GaAlP2 (P3m1) | PET-MAD-S 1.6 (machine-learned potential) | V/N: 20 A^3/atom
simple cubic arsenic | GGA-PBE | V/N: 20 A^3/atom; vs measured: As (R-3m): volume = 21.53 Å³/atom (diffraction)
GaSb3Se2Te4 (Cm, no. 8) | LDA (remark: doubtful: the cells may differ in a second way, such as a distortion that only some of them made, so their differences needn't come from the stated change) | V/N: 28 A^3/atom
ordered W0.5Mo0.5O3 (Pmm2, no. 25), -1.2% biaxial strain parallel to (001) | PET-OMat-S (machine-learned potential) | V/N: 14 A^3/atom
NaCl-type barium selenide | r²SCAN | V/N: 37 A^3/atom; vs measured: volume = 35.94 Å³/atom (diffraction)
Ti2V4TaNbSi8 (Amm2), -2.4% uniaxial strain along [100] | r²SCAN (remark: doubtful: it relaxed to a cell whose proportions differ from the given one's by over 8%) | V/N: 14 A^3/atom
ordered Al0.75Ga0.25N (Pm-3m, no. 221) | GGA-PBEsol | V/N: 9 A^3/atom
marcasite-type ruthenium diphosphide (Pnnm, no. 58) | MACE-MPA-0+D3(BJ) (machine-learned potential) | V/N: 14 A^3/atom; vs measured: volume = 14.42 Å³/atom (diffraction)
SiO2 (P6222), +1.5% uniaxial strain along [1-100] | non-SCC DFTB (tight binding) | V/N: 13 A^3/atom; vs measured: unstrained SiO2 (P6222): volume = 13.23 Å³/atom (diffraction)
hcp Ru (P63/mmc), +2.25% biaxial strain in the (10-10) plane | GFN1-xTB (tight binding) | V/N: 15 A^3/atom; vs measured: unstrained Ru (P63/mmc): volume = 13.55 Å³/atom (diffraction)
manganese chromite (I41md, no. 109), +1.5% biaxial strain parallel to (100) | rigid-ion Morse (force field) | V/N: 11 A^3/atom; vs measured: unstrained MnCr2O4 (Fd-3m): volume = 10.72 Å³/atom (diffraction)
ordered PbGe0.5Sn0.5 (P3m1, no. 156), at 3 GPa | LDA | V/N: 32 A^3/atom
NbAs (I41md), +2.4% biaxial strain in the (001) plane | GGA-PBEsol | V/N: 18 A^3/atom; vs measured: unstrained NbAs (I41md): volume = 17.39 Å³/atom (diffraction)
K2FeO3 (Cmcm, no. 63) | GGA-PBEsol | V/N: 18 A^3/atom
AlB7N8 (Fmm2, no. 42), at 1 GPa | r2SCAN+D3(BJ) | V/N: 9 A^3/atom
Ge4N4OS (Cm, no. 8), +2% axial strain in the [010] direction | LDA | V/N: 14 A^3/atom
Ti2NbN3 (Immm), +2.25% biaxial strain in the (001) plane | SevenNet-l3i5 (machine-learned potential) | V/N: 10 A^3/atom
BaPd2Bi2 (P4/mmm, no. 123) | GGA-PBEsol | V/N: 27 A^3/atom
SiC (P-6m2) | PET-MAD-S 1.6 (machine-learned potential) | V/N: 9 A^3/atom; vs measured: SiC (R3m): volume = 10.36 Å³/atom (diffraction)
AgCuO (Cmme, no. 67) | PBE+D3 | V/N: 16 A^3/atom
K5RbS6 (Amm2, no. 38), -3% biaxial strain parallel to (100) | PET-MAD-S 1.6 (machine-learned potential) | V/N: 30 A^3/atom
Ni5Ge3 (C2/c, no. 15), -3% biaxial strain parallel to (100) | PET-MAD-S 1.6 (machine-learned potential) | V/N: 12 A^3/atom
Te3MoO12 (R-3, no. 148) | GGA-PBE | V/N: 13 A^3/atom
LuNaSSe (I41md) | PET-MAD-S 1.6 (machine-learned potential) | V/N: 22 A^3/atom
ordered Sn0.25Ge0.75Se (Cmmm, no. 65) | GGA-PBE | V/N: 24 A^3/atom
Al3InP4 (P-43m), +1% biaxial strain in the (001) plane | GGA-PBEsol | V/N: 22 A^3/atom
3R-AgNiO2 (R-3m), -1.6% uniaxial strain along [11-20] | GGA-PBE | V/N: 12 A^3/atom; vs measured: unstrained AgNiO2 (R-3m): volume = 11.45 Å³/atom (diffraction)
La4LuSc3O12 (P-1, no. 2), +2% axial strain in the [001] direction | PET-MAD-S 1.6 (machine-learned potential) | V/N: 14 A^3/atom
TiNbGe2Si2 (C2, no. 5) | optB88-vdW | V/N: 16 A^3/atom
Na5LiSe6 (P-62m, no. 189), -0.8% axial strain in the [001] direction | GGA-PBEsol | V/N: 24 A^3/atom
Ca4BiI5 (I4/mmm, no. 139) | LDA | V/N: 39 A^3/atom
ordered Mg0.5Zn0.5O (P3m1, no. 156), at 10 GPa | GGA-PBE | V/N: 11 A^3/atom